Simulation summary

According to GGA-PBE, Tl3AsSe3 in #160 has a calculated band gap of 0.74 eV. When it is measured, the band gap is 1.3 eV.

At the PBE+D3(BJ) level, Sn5ZnO6 in Pmm2 (-1% uniaxial strain along [010]) (remark: doubtful: the gap is so narrow that the bands may be crossed or inverted) shows a calculated band gap of 0.14 eV.

At the GW (G0W0 from PBE) level, Tl2SnPbI6 in P4/mmm shows a calculated band gap of 0.82 eV.

At the HSE06@PBE level, Cd4SbB3O10 in #8 shows a calculated band gap of 2.79 eV.

At the MS2 level, FeCoPdNi in #47 (with the lattice vectors of FePtPdNi) shows a calculated band gap of 0.00 eV.

According to GGA-PBEsol, Ru5Si3 in P63/mcm has a calculated band gap of 0.00 eV.

At the DFT-LDA level, TaTi3Si4 in #47 ((100) in-plane biaxial strain of +1.2%) shows a calculated band gap of 0.00 eV.

According to r²SCAN, TaSbO5 in #6 has a calculated band gap of 1.96 eV.

At the SCAN level, CsCl-type AgF ((001) in-plane biaxial strain of +1%) shows a calculated band gap of 0.00 eV. In the lab, unstrained AgF (rocksalt, Fm-3m) shows a band gap of 2.8 eV (indirect).

According to HSE06@PBE, TeO2 in P43212 (-1.6% biaxial strain in the (001) plane) has a calculated band gap of 3.98 eV. Experiment gives unstrained TeO2 (P41212) an optical gap of 3.5 eV.

At the rev-vdW-DF2 level, defect chalcopyrite CdAl2S4 ((110) in-plane biaxial strain of +1%) shows a calculated band gap of 2.68 eV. Experimentally, unstrained CdAl2S4 (I-4) has a band gap of 3.82 eV (single crystal, 295 K, transmittance and reflectance).

At the PBEsol+U level, KScTi2O6 in #25 shows a calculated band gap of 3.31 eV.

At the rev-vdW-DF2 level, BiMnO3 in #99 (remark: doubtful: the gap is so narrow that the bands may be crossed or inverted) shows a calculated band gap of 0.09 eV. As measured, BiMnO3 (monoclinic distorted perovskite, C2/c) has a band gap of 0.9 eV (powder, soft X-ray emission and absorption).

According to WC, TiZrS4 in P3m1 has a calculated band gap of 0.22 eV.

At the HSE06@PBE level, a free-standing 2D crystal of CaSnO2 shows a calculated band gap of 2.64 eV.

At the rev-vdW-DF2 level, Bi2SbGaTe6 in #8 ((100) in-plane biaxial strain of +1%) shows a calculated band gap of 0.00 eV.

According to SCAN, CuInSiO4 in I212121 (at 3 GPa) has a calculated band gap of 0.00 eV.

At the optB88-vdW level, TiSiC2 in #156 (with the lattice vectors of NbSiC2) shows a calculated band gap of 0.98 eV.

According to DFT-LDA, NbW3Se8 in Imm2 (+2% biaxial strain in the (010) plane, other dimensions held) has a calculated band gap of 0.00 eV.

At the GGA-PBEsol level, Co2NiPt2CuAl6 in #25 (+1.6% [001] uniaxial strain) shows a calculated band gap of 0.00 eV.

According to GW (G0W0 from PBE), cubic SrTiO3 in Pm-3m (at 5 GPa) has a calculated band gap of 3.38 eV. When SrTiO3 (Pm-3m) at ambient pressure is measured, the band gap is 3.2 eV (298 K).

According to DFT-LDA, YCo5 in P6/mmm (-1.5% biaxial strain in the (0001) plane) has a calculated band gap of 0.00 eV.

At the GFN1-xTB (tight binding) level, ordered Hf0.25Ti0.75O2 in #10 ((001) in-plane biaxial strain of -1.2%) shows a calculated band gap of 1.48 eV.

According to GGA-PBE, a free-standing 2D crystal of La2O2Bi2Se3S has a calculated band gap of 0.70 eV.

At the PBE+rVV10L level, In2GeSiO7 in #8 ((001) in-plane biaxial strain of -1%) shows a calculated band gap of 2.49 eV.

At the PBE+D3(BJ) level, ordered W0.5Mo0.5S0.5Se1.5 in #156 (+2% biaxial strain in (0001), no Poisson relaxation) shows a calculated band gap of 0.75 eV.

According to HSE, B20 FeSi (uniaxial [001] strain of +2.4%, laterally clamped) (remark: doubtful: the step to a band edge, which was taken from another method's bands, may not hold here) has a calculated band gap of 1.43 eV. As measured, unstrained FeSi (P213) has a band gap of 0.04 eV (approximate value, correlation-induced gap).

At the HSE06@PBE level, W2MoO9 in Cmmm shows a calculated band gap of 1.83 eV.

According to DFT-LDA, SnNCl in P3m1 (-3% uniaxial strain along [1-100], other dimensions held) has a calculated band gap of 0.95 eV.

According to HSE06@PBE, Mo2SeTe3 in P3m1 has a calculated band gap of 0.86 eV.

According to DFT-LDA, ordered MoSe1.5Te0.5 in #156 ((0001) in-plane biaxial strain of -1.2%) has a calculated band gap of 0.37 eV. As measured, MoSe1.5Te0.5 (alloy, P63/mmc) has an optical gap of 1.42 eV (1 layer, photoluminescence peak).

At the GGA-PBE level, SnO in Fm-3m (on the lattice of NiO) shows a calculated band gap of 0.00 eV. Experimentally, unstrained SnO (P4/nmm) has a band gap of 0.7 eV.